- Rb3Mo2Br9 (P63/mmc): r2SCAN+rVV10 average volume per atom 31 Å³ per atom; vs measured: volume 31.38 Å³/atom (diffraction)
- Rb3AuH5 (I4/mcm): r2SCAN meta-GGA average volume per atom 21 Å³ per atom
- TiB (Pnma): r2SCAN meta-GGA magnetization M 0.0 Bohr magnetons per atom
- TlPbF3 (P4/nmm): r2SCAN+rVV10 average volume per atom 17 Å³ per atom
- Ca4YO(BO3)3 (calcium yttrium oxoborate) (Cm): r2SCAN meta-GGA magnetization M 0.0 Bohr magnetons per atom
- CaAl2Te4 (I422): an optimally tuned hybrid with spin-orbit coupling calculated electronic band gap 2.2 eV
- TiCoH3 (Cmcm): DFT (PBEsol) density ρ 5.55 g/cm³, density of states at the Fermi level 0.54 per eV per atom
- ZrO2 (zirconium(IV) oxide) (Pnma): r2SCAN meta-GGA average volume per atom 14 Å³ per atom; vs measured: ZrO2 (P21/c): volume 11.74 Å³/atom (diffraction)
- K2Si4S9 (P1): r2SCAN meta-GGA density ρ 2.22 g/cm³, cohesive energy per atom 4.05 eV/atom
- Na3GaSnO5 (Pna21): r2SCAN meta-GGA average volume per atom 14 Å³ per atom
- HgInGaSe4 (I-4): HSE06+D3 formation enthalpy -0.6 eV/atom
- Be4Al5Mo3O16 (Pm): r2SCAN+U highest magnetic moment on any atom 1.75 μ_B, μ_0M_s 0.14 T, energy of the lowest non-ferromagnetic order relative to the ferromagnetic state -14 meV per magnetic atom